Simulation summary

PdAgRb2Cl5 in No. 65
functional: DFT-HSE06
formation energy per atom: -1.27 eV per atom

CaSn3 in Pm-3m, compare: mixture
functional: LDA against the same mixture
formation energy with respect to competing phases (LDA): -75 meV per atom

Ba2Mn2OSe2F2 in I4/mmm
functional: r2SCAN, averaged at 300 K
avg. mh*: 2.51 m_0

WNbKO6 in No. 8
functional: DFT-r2SCAN
volumetric mass density: 5.40 g/cm^3
energy of cohesion: 6.15 eV per atom

BaSi2 in No. 166
functional: PBEsol, Reuss's bound at 300 K
Reuss-averaged bulk modulus at room temperature (PBEsol): 50.1 GPa
observed: BaSi2 (Pnma): bulk modulus = 27.94 GPa (powder, high-pressure X-ray diffraction)

BaNaP in No. 129
functional: r2SCAN+rVV10
formation energy per atom: -0.97 eV per atom

AuPd3H in No. 221
functional: DFT-PBE
net spin moment: 0.00 μ_B/atom

PrLi3Sb2 in No. 164
functional: DFT-r2SCAN
volumetric mass density: 4.94 g/cm^3
E_compound − E_competing phases: -22 meV per atom
D(EF): 0.01 per eV per atom

InTe in C2/m
functional: r2SCAN+rVV10
formation energy per atom: -0.39 eV per atom
observed: InTe (I4/mcm): formation enthalpy = -71.2 kJ/mol (298.15 K, direct synthesis in a calorimetric bomb)

Bi2BaLi2 in No. 139
functional: r2SCAN+rVV10, from the optical spectrum
ωp,intra: 4.41 eV

NdAsTe in Pnma
functional: r2SCAN+rVV10
mean atomic volume: 27.0 Å^3/atom

PtHgSeS in No. 4
functional: DFT-r2SCAN
high-frequency dielectric constant ε∞: 11.17